| formula | space group | system | theory | remark | V/N [Å3/atom] | observed |
|---|---|---|---|---|---|---|
| hexagonal molybdenum monophosphide | - | - | r2SCAN+SOC | - | 14.4 | volume 14.35 Å³/atom (diffraction) |
| rhombohedral MnPd<sub>2</sub>Co<sub>2</sub> | R3m | - | DFT-PBEsol | - | 12.8 | - |
| orthorhombic Sn<sub>3</sub>Cu<sub>2</sub>AuNi<sub>6</sub> | Immm | under biaxial strain of -1% in the (100) plane | DFT-PBEsol | - | 13.2 | - |
| trigonal GaInN<sub>2</sub> | P3m1 | [0001] axis strained uniaxially by +1% | DFT-PBE | - | 14.0 | - |
| trigonal platinum ditelluride | P-3m1 | - | r2SCAN+rVV10 | - | 25.0 | volume 24.43 Å³/atom (diffraction) |
| tetragonal VBiPb<sub>2</sub>O<sub>6</sub> | P4/mmm | - | PBEsol+U | not the ground state | 14.0 | VBiPb2O6 (Pc): volume 16.36 Å³/atom (diffraction) |
| α-tin(II) oxide | - | under biaxial strain of +1.6% in the (001) plane | PBE+D3(BJ) | - | 17.8 | unstrained SnO (P4/nmm): volume 17.48 Å³/atom (diffraction) |
| Ti3Mn3Sn2 | P-6m2 | - | MACE-MPA-0 (machine-learned potential) | - | 16.4 | - |
| orthorhombic WHfCN | Pmn2<sub>1</sub> | - | PET-MAD-S 1.6 (machine-learned potential) | - | 11.3 | - |
| Sn5Ge | F222 | - | GFN1-xTB (tight binding) | - | 21.4 | - |
| tetragonal Sn<sub>2</sub>PbMg<sub>2</sub>S<sub>5</sub> | I4/mmm | - | PET-OMat-S (machine-learned potential) | - | 23.1 | - |
| monoclinic Ta<sub>2</sub>ZrHf<sub>3</sub>N<sub>6</sub> | C2 | - | PET-OMAD-S (machine-learned potential) | - | 11.1 | - |
| trigonal GaIn<sub>2</sub>Sb<sub>3</sub> | P3m1 | [0001] axis strained uniaxially by -2% | SevenNet-l3i5 (machine-learned potential) | - | 34.1 | - |
| monoclinic Ga<sub>4</sub>PAs<sub>2</sub>Sb | Pm | - | DFT-PBEsol | - | 24.0 | - |
| rhombohedral MgGaInO<sub>4</sub> | R3m | [0001] axis strained uniaxially by +1% | DFT-PBEsol | - | 11.7 | - |
| triclinic W<sub>2</sub>NbTaS<sub>8</sub> | P1 | under biaxial strain of -2% in the (100) plane | r2SCAN+D3(BJ) | - | 18.0 | - |